DFT results

1. Ti3In (space group Cmcm): PBEsol density of states within about 0.4 eV of the Fermi level 1.244 states/eV per atom
2. Sc2Mo2Cr7Co (space group Cmm2), close pair: PET-OMat-S (machine-learned potential) interaction energy of the pair (negative for attraction) -0.047 eV
3. MgCdSSe (space group No. 8): HSE06 calculated smallest direct gap 2.599 eV, hole mass (harmonic mean over directions) 0.629 m_e
4. AcGaF$_6$ (space group No. 166), (11$\bar{2}$0)-oriented surface, t$_{film}$ = 3.6 Å: r2SCAN+D4 ionization potential 9.3 eV
5. In$_5$GaAs$_2$Sb$_4$ (space group No. 1), N on the As site, 1/6 substitution: r²SCAN lattice constant a 6.253 Å, lattice constant b 7.685 Å, lattice constant c 8.843 Å, mean distance from the doped site to its 4 nearest neighbours 2.201 Å, change in volume per atom -3.313 %
6. Nb$_3$W$_3$Ga$_2$ (space group No. 155): LDA (remark: doubtful: it includes the strain energy of another functional's geometry) energy of mixing from W3Ga and Nb3Ga in the Pm-3n structure -1.320 meV/atom
7. SrAu$_2$SnSe$_4$ (space group No. 23), (010)-oriented surface, t$_{film}$ = 19.7 Å: r²SCAN mean distance to the nearest neighbour 2.547 Å, distance between the film's outermost nuclei 18.94 Å, shortest distance between two atoms 2.438 Å
8. Hf$_2$SnS$_6$ (space group No. 162), nanosheet, number of layers: 1: LDA ionization potential 6.8 eV
9. CsRb$_3$K$_2$As$_2$ (space group No. 156), Sn on the As site (next to 1 Cs, 3 K and 7 Rb), 1/8 substitution: rSCAN (remark: doubtful: it includes the strain energy of another functional's geometry) substitution energy 1.6 eV
10. ErRu2Si2 (space group I4/mmm): CHGNet 0.3.0 (machine-learned potential) volume 17 Å³ per atom [experiment: volume = 15.91 Å³/atom (diffraction)]
11. Hf$_3$VS$_4$Se$_4$ (space group No. 6): rVV10 volume 23 Å³ per atom
12. Fe$_4$Co$_5$ (space group No. 139), Ru on the Fe site, 1/12 substitution: r2SCAN+rVV10 (remark: doubtful: it includes the strain energy of another functional's geometry) substitution energy 0.8 eV
13. HgZn2SSe2 (space group Imm2): r²SCAN formation energy -0.7 eV per atom
14. ScPdP (space group No. 62), neutral Pd antisite on the P site, 24 atoms per supercell: PBEsol calculated gap between filled and empty levels 0.000 eV
15. MgRuRhSi (space group No. 216), (110)-oriented surface, t$_{film}$ = 12.6 Å: BEEF-vdW (remark: doubtful) density of states within about 0.2 eV of the Fermi level 0.535 states/eV per atom
16. NaLiCaMgBr$_6$ (space group No. 146): PET-MAD-S 1.6 (machine-learned potential) formation energy -2.0 eV per atom
17. La$_4$NP$_2$Bi (space group No. 63): r²SCAN density of states within about 0.4 eV of the Fermi level 0.219 states/eV per atom
18. CaPdO$_3$ (space group No. 182): EV93 (remark: doubtful) mean electron effective mass 2.38 electron masses
19. Mg$_7$Sn (space group No. 139), (100)-oriented surface, t$_{film}$ = 11.2 Å: vdW-DF-cx work function 3.9 eV
20. HfNbMn$_2$ (space group No. 225), (110)-oriented surface, t$_{film}$ = 6.5 Å: SevenNet-0 (machine-learned potential) surface energy 2.5 J/m²
21. Sc$_2$GaAl$_3$N$_6$ (space group No. 156), neutral Sc-site vacancy (site 1 of 2), 48 atoms per supercell: PBEsol (remark: doubtful) net spin moment of the cell 0.174 μB, largest spin moment on one atom 0.041 μB
22. Sc$_4$Cu$_3$Ag$_3$ (space group No. 38): r2SCAN+SOC (remark: doubtful: it includes the strain energy of another functional's geometry) energy of mixing from Sc2Ag3 and Sc2Cu3 in the I4/mmm structure 29.07 meV/atom
23. Ga$_2$AlP$_3$ (space group No. 119): HSE06 calculated band gap 2.3 eV
24. PrCu2Sn2 (space group P4/nmm), (100) surface, 6.6 Å film: PBEsol+SOC density of states within about 0.2 eV of the Fermi level 1.790 states/eV per atom, largest spin moment on one atom 2.100 μB, largest orbital moment on one atom, in size 1.592 μB